Computed values

Q: What does DFT (LDA) give for Hf1 O4 Sn1 (Pmc21) (in the unit cell of HfTiO4)?
A: The theoretical Eg (direct) is 2.791 eV.

Task: estimate the DFT-PBE result for LaCrPb (P63/mmc).
Answer: volume per atom 27.4 Å³/atom

Q: What does PBE+D2 give for O5 V2 (I4/mmm) (at a pressure of 12 GPa)?
A: The electronic DOS in a window of about ±0.2 eV centered on the Fermi energy is 0.263 states/eV per atom.

Task: estimate the PBE+D3(BJ) result for Ga1 Se1 Te1 Tl1 (P3m1) (-3.6% isotropic strain within the (0001) plane) (remark: doubtful).
Answer: minimum distance from Tl to its nearest neighbors 2.620 Å and longest Tl bond length in the first coordination shell 2.858 Å

Q: What does DFT-PBEsol give for Al1 Lu1 O6 Sc2 (P-6m2) (uniaxially strained by -1.5% along [0001])?
A: The unit-cell edge length a is 3.436 Å, the unit-cell edge length c is 11.56 Å, the crystallographic density Dx is 5.451 g/cm³, the mean nearest-neighbour distance is 2.002 Å, the minimum distance from Al to its nearest neighbors is 1.787 Å and the longest Al bond length in the first coordination shell is 1.984 Å.

Task: estimate the DFT (LDA) result for Ge4 Pb1 Si2 Sn1 (Pm) (remark: doubtful: it includes the strain energy of another functional's geometry).
Answer: E_form 0.14 eV/atom

Q: What does GLLB-SC give for O6 Si2 Zr1 (C2) (+2% axial strain along [100] at fixed cross-section) (remark: doubtful)?
A: The mh* (harmonic average over directions) is 3.297 mₑ.

Q: What does PET-OMAD-S (machine-learned potential) give for Al6 Cu2 Ir1 (P2/m)?
A: The isotropic shear modulus μ (Hill approximation) is 53.59 GPa, the aggregate Young's modulus Y (VRH) is 138.5 GPa, the ν (Hill average) is 0.293, the aggregate compressional wave velocity VP is 5.778 km/s, the isotropic aggregate VS is 3.128 km/s and the θD from the mean sound velocity is 410.7 K.

Q: What does PET-OMAD-S+D3(BJ) (machine-learned potential) give for Hg1 Se1 Te1 Zn1 (R3m) (uniaxially strained by -1% along [11-20])?
A: The volume per atom is 27.2 Å³/atom.

Task: estimate the DFT-r2SCAN result for C1 Hf4 N2 (Cmme) (at a pressure of 10 GPa).
Answer: electronic DOS in a window of about ±0.4 eV centered on the Fermi energy 0.444 states/eV per atom

Task: estimate the DFT-PBE result for Al1 Nb1 O4 (Cmmm) (-1% isotropic strain within the (001) plane).
Answer: mh* (harmonic average over directions) 1.675 mₑ, strain energy 2.920 meV/atom and average in-plane stress (σxx + σyy)/2 (tensile > 0) -4.111 GPa

Task: estimate the WC result for O4 Si1 Ti1 (F-43m).
Answer: volume per atom 20.7 Å³/atom

Q: What does DFT-PBE give for ScGaAlN3 (P3m1)?
A: The mh* (harmonic average over directions) is 0.677 mₑ.

As measured, Th2Zn (I4/mcm) has a volume of 27.15 Å³/atom (diffraction).
Task: estimate the DFT-r2SCAN result for Th2Zn (I4/mcm).
Answer: volume per atom 26.9 Å³/atom

Q: What does DFT-PBE give for Al2 La1 O6 Ti1 (I-42m)?
A: The maximum spin magnetic moment on a single atom is 1.025 Bohr magnetons.

Q: What does GW (G0W0@PBE) give for K1 Nb1 O3 (Amm2)?
A: The theoretical bandgap is 3.60 eV.

Task: estimate the DFT-PBE result for Hg1 Pb1 S1 Te1 (R3m).
Answer: lowest Γ-point phonon frequency excluding acoustic modes (imaginary reported as negative) 12.38 cm^-1

Task: estimate the DFT-PBE result for Cr3Si-type V3Pt (uniaxially strained by +3% along [001]).
Answer: crystallographic density Dx 10.21 g/cm³, mean nearest-neighbour distance 2.469 Å, minimum distance from V to its nearest neighbors 2.362 Å, longest V bond length in the first coordination shell 3.010 Å and avg. transverse strain εT -0.671 %

Q: What does DFT-PBEsol give for Ag1 Bi1 Cu1 Sn1 (P3m1)?
A: The electronic DOS in a window of about ±0.2 eV centered on the Fermi energy is 0.393 states/eV per atom and the average vF is 8.606 10⁵ m/s.

Q: What does PBEsol0 give for Al1 In1 N4 Sc2 (Cm) (at a pressure of 10 GPa)?
A: The theoretical bandgap is 3.12 eV.

Q: What does GW (G0W0@LDA) give for Al1 In1 Sb2 (P-4m2)?
A: The theoretical Eg (direct) is 1.278 eV.

Task: estimate the DFT (LDA) result for Fe2PdNi (Pmm2).
Answer: electronic DOS in a window of about ±0.2 eV centered on the Fermi energy 0.916 states/eV per atom, average vF 2.836 10⁵ m/s, spin polarisation in the vicinity of the Fermi level -58.48 % and maximum spin magnetic moment on a single atom 2.597 Bohr magnetons

Task: estimate the DFT-PBE result for Hg1 S1 Se1 Zn1 (R3m) (+1% isotropic strain within the (0001) plane).
Answer: unit-cell edge length a 4.147 Å, unit-cell edge length c 20.48 Å, crystallographic density Dx 6.156 g/cm³, mean nearest-neighbour distance 2.495 Å, minimum distance from Se to its nearest neighbors 2.469 Å and longest Se bond length in the first coordination shell 2.658 Å

Q: What does DFT-PBE give for YSc3Al2N6 (C2)?
A: The electron effective mass is 0.32 mₑ.